First-principles data

Calculations on Ti$_3$CoNi$_2$ in P$\bar{3}$m1 with r2SCAN + spin-orbit coupling yield a spin-only magnetisation of 0.20 T.

With r2SCAN + spin-orbit coupling, we obtain for EuHI in P4/nmm a spin-only magnetisation of 1.11 T.

With r2SCAN + spin-orbit coupling, we obtain for CrNiRuGa in F$\bar{4}$3m a spin-only magnetisation of 0.70 T.

Calculations on AlCr$_2$S$_4$ in Fd$\bar{3}$m with r2SCAN + spin-orbit coupling yield a spin-only magnetisation of 0.63 T.

With r2SCAN + spin-orbit coupling, we obtain for NbMnGe in I4/mmm a spin-only magnetisation of 0.67 T.

Calculations on Fr$_3$OsO$_4$ in I4/mmm with r2SCAN + spin-orbit coupling yield a spin-only magnetisation of 0.06 T.

Calculations on Fe$_5$CoRh$_2$ in I4/mmm with r2SCAN + spin-orbit coupling yield a spin-only magnetisation of 2.19 T.

Calculations on HfFe4Ga in F-43m with r2SCAN + spin-orbit coupling yield a spin-only magnetisation of 1.16 T.

Calculations on Co$_{10}$AlB$_3$ in Fm$\bar{3}$m with r2SCAN + spin-orbit coupling yield a spin-only magnetisation of 1.05 T.

With r2SCAN + spin-orbit coupling, we obtain for Fe$_2$CuGa in I4/mmm a spin-only magnetisation of 1.22 T. Measurements on Fe2CuGa (F-43m) find a saturation moment per atom of 0.9 μB (polycrystal, 5 K, SQUID magnetometry at 5 T).

With r2SCAN + spin-orbit coupling, we obtain for Y2Fe3CoSi4 in P-4m2 a spin-only magnetisation of 0.35 T.

With r2SCAN + spin-orbit coupling, we obtain for ScNbCoRu in F$\bar{4}$3m a spin-only magnetisation of 0.20 T.

With r2SCAN + spin-orbit coupling, we obtain for MoMnFe$_2$ in F$\bar{4}$3m a spin-only magnetisation of 1.37 T.

Calculations on ScZrCo$_4$ in F$\bar{4}$3m with r2SCAN + spin-orbit coupling yield a spin-only magnetisation of 0.54 T.

With r2SCAN + spin-orbit coupling, we obtain for antiperovskite Co$_3$SnC a spin-only magnetisation of 0.60 T.

Calculations on AgFeCr$_4$Se$_8$ in F$\bar{4}$3m with r2SCAN + spin-orbit coupling yield a spin-only magnetisation of 0.27 T.